Simulation summary

## AlGaAsSb [P3m1], on the lattice of GaAlPSb
DFT-r2SCAN results
second-order elastic constant C$_{33}$: 158.7 GPa
second-order elastic constant C$_{44}$: 30.46 GPa
ν (Hill average): 0.290
polycrystalline P-wave velocity: 5.136 km s⁻¹
shear sound speed (polycrystalline): 2.793 km s⁻¹
Θ$_D$ (elastic): 319.7 K

## TiHf$_2$C$_3$ [I4/mmm]
DFT-PBE results
second-order elastic constant C$_{33}$: 506.0 GPa
second-order elastic constant C$_{44}$: 163.3 GPa
Drude ħω_p (rms average over x, y and z): 3.172 eV
intraband plasma frequency ω$_p$ (E ∥ ab): 3.150 eV
Drude plasma energy ħω_p along the c axis: 3.217 eV
(ρλ)_avg over directions: 29.48 10⁻¹⁶ Ω m²

## 3R-WSe2 [R3m]
GFN1-xTB (tight binding) results
remark: doubtful: it relaxed to a cell whose proportions differ from the given one's by over 8%
second-order elastic constant C$_{33}$: 68.55 GPa
second-order elastic constant C$_{44}$: 17.98 GPa

## CsSr4 [R-3m]
rev-vdW-DF2 results
second-order elastic constant C$_{33}$: 21.49 GPa
second-order elastic constant C$_{44}$: 3.45 GPa
ν (Hill average): 0.257
polycrystalline P-wave velocity: 2.396 km s⁻¹
shear sound speed (polycrystalline): 1.371 km s⁻¹
Θ$_D$ (elastic): 115.7 K

## Al$_3$BiLa$_2$O$_9$ [P$\bar{3}$m1]
DFT-PBE results
second-order elastic constant C$_{33}$: 384.0 GPa
second-order elastic constant C$_{44}$: 106.2 GPa
ν (Hill average): 0.239
polycrystalline P-wave velocity: 7.005 km s⁻¹
shear sound speed (polycrystalline): 4.104 km s⁻¹
Θ$_D$ (elastic): 608.6 K

## ThAl4C4 [I4/m]
DFT-PBEsol results
second-order elastic constant C$_{33}$: 384.0 GPa
second-order elastic constant C$_{44}$: 98.15 GPa
ν (Hill average): 0.244
polycrystalline P-wave velocity: 7.315 km s⁻¹
shear sound speed (polycrystalline): 4.257 km s⁻¹
Θ$_D$ (elastic): 607.9 K

## wurtzite magnesium monoxide
DFT-PBEsol results
second-order elastic constant C$_{33}$: 105.4 GPa
second-order elastic constant C$_{44}$: 61.56 GPa
ν (Hill average): 0.339
polycrystalline P-wave velocity: 7.723 km s⁻¹
shear sound speed (polycrystalline): 3.812 km s⁻¹
Θ$_D$ (elastic): 559.1 K
observed: MgO (Fm-3m): Poisson's ratio = 0.173 (isotropic-solid value), Debye temperature = 946 K (limit as T approaches 0 K); MgO (rock salt, Fm-3m): longitudinal speed of sound = 9.708 km/s (298 K, Hill average of single-crystal elastic constants, ultrasonic pulse), transverse speed of sound = 6.04 km/s (polycrystal)

## Zn$_2$NI [P3m1]
PBE+D3(BJ) results
second-order elastic constant C$_{33}$: 65.07 GPa
second-order elastic constant C$_{44}$: 1.36 GPa
ν (Hill average): 0.360

## Sn$_2$Rb$_2$O$_5$ [P4/mmm]
DFT-PBEsol results
second-order elastic constant C$_{33}$: 101.8 GPa
second-order elastic constant C$_{44}$: 34.74 GPa
ν (Hill average): 0.306

## anatase hafnium(IV) oxide [I4$_1$/amd]
DFT-PBEsol results
second-order elastic constant C$_{33}$: 233.7 GPa
second-order elastic constant C$_{44}$: 26.89 GPa
ν (Hill average): 0.385
polycrystalline P-wave velocity: 5.570 km s⁻¹
shear sound speed (polycrystalline): 2.413 km s⁻¹
Θ$_D$ (elastic): 338.6 K
observed: HfO2 (P21/c): Debye temperature = 484 K (polycrystal, from elastic constants, from sonic-resonance elastic moduli); HfO2 (phase not stated): Poisson's ratio = 0.2

## TlSe-type TlInTe$_2$ [I4/mcm]
DFT-PBEsol results
second-order elastic constant C$_{33}$: 61.99 GPa
second-order elastic constant C$_{44}$: 16.68 GPa
ν (Hill average): 0.257
polycrystalline P-wave velocity: 2.500 km s⁻¹
shear sound speed (polycrystalline): 1.430 km s⁻¹
Θ$_D$ (elastic): 149.8 K
observed: Debye temperature = 148 K (TlSe type)

## wurtzite zinc monosulfide [P6$_3$mc]
AM05 results
second-order elastic constant C$_{33}$: 146.4 GPa
second-order elastic constant C$_{44}$: 29.19 GPa
observed: C33 = 138 GPa (single crystal, ultrasonic), C44 = 28.6 GPa

## Al$_4$TeSe$_2$S [P3m1]
r²SCAN+rVV10 results
second-order elastic constant C$_{33}$: 31.74 GPa
second-order elastic constant C$_{44}$: 8.24 GPa
ν (Hill average): 0.248

## α-cristobalite silicon(IV) oxide [P4$_1$2$_1$2]
DFT-PBE results
second-order elastic constant C$_{33}$: 44.47 GPa
second-order elastic constant C$_{44}$: 72.41 GPa
ν (Hill average): -0.222
polycrystalline P-wave velocity: 5.680 km s⁻¹
shear sound speed (polycrystalline): 4.365 km s⁻¹
Θ$_D$ (elastic): 559.0 K
observed: C33 = 42.4 GPa (Brillouin scattering), C44 = 67.2 GPa (Brillouin scattering), Poisson's ratio = -0.16 (α-cristobalite, average over directions), Debye temperature = 475 K (cristobalite, low-temperature limit); SiO2 (amorphous): transverse speed of sound = 3.8 km/s (298 K); SiO2 (amorphous, fused quartz): longitudinal speed of sound = 5.96 km/s

## In$_2$GaAlO$_6$ [R3]
DFT-PBEsol results
second-order elastic constant C$_{33}$: 275.4 GPa
second-order elastic constant C$_{44}$: 74.91 GPa
ν (Hill average): 0.315
polycrystalline P-wave velocity: 6.868 km s⁻¹
shear sound speed (polycrystalline): 3.572 km s⁻¹
Θ$_D$ (elastic): 537.3 K

## InAlO3 [R32]
DFT-PBE results
second-order elastic constant C$_{33}$: 285.1 GPa
second-order elastic constant C$_{44}$: 75.57 GPa
ν (Hill average): 0.304
polycrystalline P-wave velocity: 7.200 km s⁻¹
shear sound speed (polycrystalline): 3.822 km s⁻¹
Θ$_D$ (elastic): 573.4 K